Simulation summary

- GaSc₅N₆ (C2/m, No. 12): PBE calculated band gap E_g 0.3 eV
- L21 Ni₂MnSi: r2SCAN density of states within about 0.2 eV of the Fermi energy 0.520 states/eV per atom, ⟨v_F⟩ 5.140 10⁵ m/s, degree of spin polarisation around E_F -25.39 %, Voigt–Reuss–Hill shear modulus 46.46 GPa, Hill-averaged Young's modulus 129.1 GPa, second-order elastic constant C11 215.6 GPa
- SnTiPb₂O₆ (Pmm2, No. 25): optB88-vdW direction-averaged hole mass m_h (harmonic mean) 0.638 m0
- HfBa₂O₄ (I4/mmm, No. 139), at a pressure of 12 GPa: HSE06@PBE calculated lowest direct bandgap 5.144 eV
- ilmenite-type SnMnO₃, +1.5% strain along the [1-100] axis, no transverse cell relaxation: LDA max. atomic spin moment m_s 4.731 μB
- Ti4CN3 (R-3m), -3% biaxial strain in the (0001) plane: CHGNet 0.3.0 (machine-learned potential) E_strain 17.93 meV/atom, average in-plane stress (tensile positive) -10.32 GPa
- NiLa₂O₄ (Fmmm, No. 69), shear strain of +2.25% between the [001] and [110] directions: PBEsol max. atomic spin moment m_s 1.156 μB, E_strain 1.423 meV/atom, shear stress σ_s 1.567 GPa [experimental value: unstrained NiLa2O4 (P42/ncm): ordered moment 1.7 μB (for Ni, roughly)]
- cuprite-type Ag₂O, (001) biaxial strain, ε_∥ = +1.6%, ε_⊥ = 0: LDA lowest optical phonon frequency at Γ (imaginary shown as negative) 32.93 cm-1
- In2GaAlS6 (R3): MACE-MPA-0 (machine-learned potential) lowest optical phonon frequency at Γ (imaginary shown as negative) 66.33 cm-1
- SnSi₆C₇ (R3m, No. 160), biaxial ε_∥ = +3%, (0001) plane: LDA calculated lowest direct bandgap 2.450 eV
- In₃GaCd₂O₈ (R-3m, No. 166): MACE-MPA-0 (machine-learned potential) incompressibility 131 GPa
- A15 Cr₃Si, at a pressure of 4 GPa: PBE V/N 11 Å³/atom [experimental value: Cr3Si (Pm-3n) at ambient pressure: volume 11.81 Å³/atom (diffraction)]
- KRuO4 (I41/a), +1.5% biaxial strain in the (110) plane: PBEsol (remark: doubtful: the average over energy may be far from the value at the Fermi level itself, and can even change the other way) density of states within about 0.4 eV of the Fermi energy 0.538 states/eV per atom, degree of spin polarisation around E_F 55.37 %
- LiPrTl2 (R-3m), -2.4% biaxial strain in the (10-10) plane: MACE-MPA-0 (machine-learned potential) V/N 26 Å³/atom
- GaAlCs₂S₄ (C2, No. 5), biaxial ε_∥ = -1.2%, (001) plane: GW (G₀W₀@PBEsol) calculated lowest direct bandgap 5.017 eV
- Li4RhH4 (I4/m): PBEsol E_f -0.4 eV/atom
- In₂NP (P3m1, No. 156), +0.8% uniaxial strain parallel to [1-100]: PBEsol unit cell dimension a 3.838 angstrom, c lattice constant 6.368 angstrom, density 5.648 g/cm3, mean distance to the closest neighbouring atom 2.266 angstrom, distance from phosphorus to the closest atom in its first coordination shell 2.457 angstrom, maximum first-shell P–neighbour separation r_max 2.550 angstrom
- W₂NbTaO₈ (Cmm2, No. 35), biaxial ε_∥ = -2%, (010) plane: PET-OMat-S (machine-learned potential) (remark: doubtful: it relaxed to a cell whose proportions differ from the given one's by over 8%) V/N 12 Å³/atom
- Ni₄PtCo₂Fe (P-4m2, No. 115): RPBE density of states within about 0.2 eV of the Fermi energy 1.106 states/eV per atom, degree of spin polarisation around E_F -69.96 %, max. atomic spin moment m_s 2.820 μB
- ordered Ga₀.₂₅Al₀.₇₅N (P-43m, No. 215), biaxial ε_∥ = -1%, (001) plane: r2SCAN V/N 11 Å³/atom
- V2InC (P63/mmc): LDA calculated band gap E_g 0.0 eV
- ordered HgSe₀.₅Te₀.₅ (R3m, No. 160), at a pressure of 3 GPa: PBEsol V/N 30 Å³/atom
- SrFI (P4/nmm, No. 129): WC direction-averaged hole mass m_h (harmonic mean) 0.840 m0
- CoRu₅NbTa (Pmm2, No. 25): AM05 magnetization M 0.0 μB/atom
- ordered Hf₀.₅Zr₀.₅N (P4/mmm, No. 123): SevenNet-l3i5 (machine-learned potential) lowest optical phonon frequency at Γ (imaginary shown as negative) 140.2 cm-1
- PdFe5 (P-6m2): EAM (force field) lowest optical phonon frequency at Γ (imaginary shown as negative) 47.42 cm-1
- BiAgCl₄, two-dimensional structure, +4% uniaxial strain along the shortest lattice vector: HSE06@PBE calculated lowest direct bandgap 2.917 eV
- Ni₃MnN (P4/mmm, No. 123): SevenNet-l3i5 (machine-learned potential) V/N 11 Å³/atom
- ZrCl₄ (P2/c, No. 13): PBE calculated lowest direct bandgap 3.588 eV
- CdZn₄MgO₆ (P3m1, No. 156), (0001) biaxial strain, ε_∥ = +1.6%, ε_⊥ = 0: PBEsol (remark: doubtful: it includes the strain energy of another functional's geometry) E_strain 16.17 meV/atom
- HgCl (Pm-3m, No. 221): r²SCAN+D3(BJ) (remark: doubtful) E_f -0.2 eV/atom [experimental value: Hg2Cl2 (calomel, I4/mmm): formation enthalpy -264.9 kJ/mol (298.15 K)]
- Pb₃S₂Te (I4/mmm, No. 139): r²SCAN+rVV10 effective mass of electrons 0.18 m0